Computed values

When a (151)-oriented surface of TiReB3 in Cmcm is calculated with DFT (PBEsol), the electron work function is 4.7 eV.
When Rb4NaVWO4F8 in Cm is calculated with r2SCAN+rVV10, the net magnetic moment μ is 0.0 Bohr magnetons per atom.
We ran r2SCAN meta-GGA on a (111)-oriented surface of L12 ZrPt3 in Pm-3m (slab: large) and found that its DFT-r2SCAN adsorption energy of atomic fluorine is -1.36 eV.
When strontium oxide (SrO) in P6_3/mmc is calculated with r2SCAN meta-GGA, the mass per unit volume is 5.00 g/cm3, the decomposition energy ΔEd (compound minus competing phases) is 151 meV per atom and the atomisation energy per atom is 5.14 eV atom⁻¹. Measurements on SrO (Fm-3m) find a cohesive energy of 1002 kJ/mol (atomization energy of the solid, per formula unit). Measurements on SrO (cubic, Fm-3m) find a density of 5.1 g/cm³ (298 K).
We ran r2SCAN meta-GGA on Ni5Al6 in Cmcm and found that its bulk modulus B is 159 GPa.
When SrCa3Y2Hf8Cu3Te6 in I4/mmm is calculated with r2SCAN meta-GGA, the decomposition energy ΔEd (compound minus competing phases) is 39 meV per atom.
We ran r2SCANh on In16OsMo7O48 in Cmmm and found that its heat of formation is -1.8 eV atom⁻¹.
When CsCl-type zirconium cobalt (NSP calculation) is calculated with r2SCAN meta-GGA, the volume is 16 A^3/atom. In the lab, ZrCo (Pm-3m) shows a volume of 16.29 Å³/atom (diffraction).
When K3Ir9In3Sn8 in P3m1 is calculated with r2SCAN+rVV10, the mass per unit volume is 9.29 g/cm3, the decomposition energy ΔEd (compound minus competing phases) is 147 meV per atom, the atomisation energy per atom is 4.78 eV atom⁻¹ and the electronic density of states at the Fermi level N(EF) is 0.43 per eV per atom.
We ran HSE06 hybrid DFT on LiTaSiO5 in Pnma and found that its computed minimum direct energy gap is 6.02 eV.
When LiIr2Te4 in R-3m is calculated with r2SCAN+rVV10, the modulus of rigidity is 21 GPa and the modulus of elasticity is 56 GPa.
We ran HSE06 hybrid DFT on La5Ta2O12 in C2/m and found that its computed minimum direct energy gap is 1.69 eV.
When RuRh in P-3m1 is calculated with r2SCAN meta-GGA, the volume is 14 A^3/atom.
We ran r2SCAN meta-GGA on Nb6AuBi in Cmcm and found that its net magnetic moment μ is 0.0 Bohr magnetons per atom.
When CdAlAsS in Pca2_1 is calculated with r2SCAN meta-GGA, the mass per unit volume is 4.29 g/cm3 and the atomisation energy per atom is 3.37 eV atom⁻¹.
We ran r2SCAN meta-GGA on Mg3Ta4O12F2 in P3 and found that its heat of formation is -3.2 eV atom⁻¹.